DFT results

[HSE06] Mg2Al3InSe8 in R-3m: cell volume per atom = 23.0 Å3/atom
[HSE06] Ba4Au2AsP in P2/m: cell volume per atom = 38.3 Å3/atom
[r2SCAN] antifluorite Ca2Ge, (001) in-plane biaxial strain of -1.5%: cell volume per atom = 30.1 Å3/atom; vs lab value: unstrained Ca2Ge (P63mc): volume = 31.39 Å³/atom (diffraction)
[rVV10] B19 TiAu martensite, (001) in-plane biaxial strain of +1.5%: cell volume per atom = 17.8 Å3/atom; vs lab value: unstrained TiAu (Pm-3m): volume = 17.23 Å³/atom (diffraction)
[PBEsol] NaInSe2 in P-3m1: cell volume per atom = 23.9 Å3/atom; vs lab value: NaInSe2 (R-3m): volume = 23.79 Å³/atom (diffraction)
[PBEsol] La4Se5S in P-1: cell volume per atom = 32.7 Å3/atom
[BLYP] PdF3 in R-3c: cell volume per atom = 14.1 Å3/atom; vs lab value: volume = 12.78 Å³/atom (diffraction)
[HSE06] anti-ReO3 Cu3N, (001) in-plane biaxial strain of +2.25%: cell volume per atom = 14.4 Å3/atom; vs lab value: unstrained Cu3N (Pm-3m): volume = 13.87 Å³/atom (diffraction)
[r2SCAN] CoP2O6 in P-31m (remark: not the ground state): cell volume per atom = 8.6 Å3/atom; vs lab value: CoP2O6 (C2/c): volume = 11.84 Å³/atom (diffraction)
[SOGGA] Mg5ZrPd3Zn3 in Imm2: cell volume per atom = 16.6 Å3/atom
[HSE06] MgHgS2 in P3m1: cell volume per atom = 24.3 Å3/atom
[HISS] Mg5ScPd3Zn3 in Imm2: cell volume per atom = 17.0 Å3/atom